Simulation summary

Calculations on wurtzite GaN in P63mc with DFT-HSE06 yield a lattice parameter a of 3.189 angstrom and a length of lattice vector c of 5.183 angstrom. In experiments on it, a = 3.189, c = 5.185 Å (300 K).

Calculations on ferroelectric Sn2P2S6 with B3LYP (remark: it relaxed far from the starting structure) yield a lattice parameter a of 6.822 angstrom, a b lattice parameter of 11.459 angstrom, a length of lattice vector c of 13.970 angstrom and a β of 123.80 deg. In the lab, it shows a = 6.523 Å (293 K, X-ray powder diffraction, on the paper's own axes).

Calculations on monoclinic MoO2 with optB86b-vdW yield a lattice parameter a of 5.551 angstrom, a b lattice parameter of 4.882 angstrom, a length of lattice vector c of 5.642 angstrom and a β of 120.12 deg. When it is measured, a = 4.86, c = 2.79 Å (distorted rutile, rutile-type tetragonal cell of distorted structure, on the paper's own axes).

With revPBE+D3, we obtain for D024 TiPd3 a lattice parameter a of 5.441 angstrom and a length of lattice vector c of 8.884 angstrom. When it is measured, a = 5.49, c = 8.98 Å (DO24).

Calculations on Be4Si2O7(OH)2 in Cmc21 with r2SCAN0 yield a lattice parameter a of 8.665 angstrom, a b lattice parameter of 15.167 angstrom and a length of lattice vector c of 4.541 angstrom. Measurements on it find a = 8.713, b = 15.268, c = 4.568 Å (diffraction, on the paper's own axes).

With optB88-vdW, we obtain for defect chalcopyrite CdGa2S4 a lattice parameter a of 5.581 angstrom and a length of lattice vector c of 10.307 angstrom. As measured, CdGa2S4 (I-4) has a = 5.577, c = 10.08 Å (thiogallate).

With PBE0, we obtain for rock-salt CsH in Fm-3m a lattice parameter a of 6.397 angstrom. Experiment gives it a = 6.39 Å (powder, 300 K).

With MS2, we obtain for Cu3Au-type PtCu3 a lattice parameter a of 3.662 angstrom. In the lab, PtCu3 (Pm-3m) shows a = 3.68 Å (cP4).

With PBE0, we obtain for hexagonal Mn5Si3 in P6_3/mcm a lattice parameter a of 7.096 angstrom and a length of lattice vector c of 4.905 angstrom. Experiment gives it a = 6.898, c = 4.802 Å (hexagonal D8_8).

Calculations on villiaumite (NaF) with SCAN yield a lattice parameter a of 4.543 angstrom. As measured, it has a = 4.62 Å (298 K).

Calculations on chalcopyrite MnGeAs2 with rev-vdW-DF2 yield a lattice parameter a of 5.788 angstrom and a length of lattice vector c of 11.062 angstrom.

Calculations on monoclinic In6S7 in P2_1/m with DFT-HSE06 yield a lattice parameter a of 9.159 angstrom, a b lattice parameter of 3.907 angstrom, a length of lattice vector c of 17.465 angstrom and a β of 102.25 deg. Experiment gives it a = 9.088 Å (on the paper's own axes).